First-principles data

Q: What does CHGNet 0.3.0 (machine-learned potential) give for Ba2LaAg5S6 in C2/m (+1.2% biaxial strain in the (001) plane)?
A: The cell volume per atom is 25 Å^3/atom.
In experiments on unstrained Ba2LaAg5S6 (C2/m), the volume is 23.47 Å³/atom (diffraction).

Q: What does PBEsol give for ZnRh2O4 in Fd-3m?
A: The cell volume per atom is 11 Å^3/atom.
In experiments on ZnRh2O4 (Fd-3m), the volume is 11.12 Å³/atom (diffraction).

Q: What does EAM (force field) give for B2 AlFe?
A: The cell volume per atom is 13 Å^3/atom.
In the lab, AlFe (Pm-3m) shows a volume of 12.32 Å³/atom (diffraction).

Q: What does PBE give for Be4CdSSe4 in No. 44?
A: The cell volume per atom is 19 Å^3/atom.